First-principles data

1. SiC (carborundum) (space group Imm2), at a pressure of 4 GPa: r2SCAN (remark: without LO-TO splitting) maximum zone-center phonon frequency (no LO-TO splitting) 912 1/cm [observed: SiC (3C (zinc blende), F-43m) at ambient pressure: highest zone-centre phonon 797.5 cm⁻¹ (292 K, FTIR reflectance)]